Computed values

Formula; Symmetry; Case; Functional; Calculated band gap [eV]; observed
tetragonal Y2NiAl4Ge2; I4/mmm; -; DFT-HSE06; 0.00; -
orthorhombic Na2HgSnS2Te2; Fmm2; +1% uniaxial strain along [001]; DFT-HSE06; 0.69; -
HfZr2Pt4Ge2Si2; Immm; -; DFT-r2SCAN; 0.00; -
trigonal Zn2SnPbW2O12; P-3; on the lattice of Zn2SnGeW2O12; evGW0@r2SCAN; 3.23; -
rhombohedral Rb3Ag3As2; R-3m; on the lattice of K3Ag3As2; DFT-r2SCAN; 1.41; -
high-temperature cubic Ni3Sn; -; -; HSEsol; 0.00; Ni3Sn (P63/mmc): band gap 0 eV (a metal, no gap)
tetragonal AgLi2AsTe4; I-42m; -; DFT-HSE06; 0.89; -
TiPdGe; P-62m; +2% uniaxial strain along [1-100]; DFT-HSE06; 0.00; -
tetragonal TaRh4Al5; P4/mmm; -; DFT-r2SCAN; 0.00; -
orthorhombic MgSiB4; Immm; -; DFT-HSE06; 0.00; -
orthorhombic Sn2Cd6Se6TeS; Imm2; -; DFT-PBEsol; 0.00; -
hexagonal CdMg5; P-62m; -; DFT (LDA); 0.00; -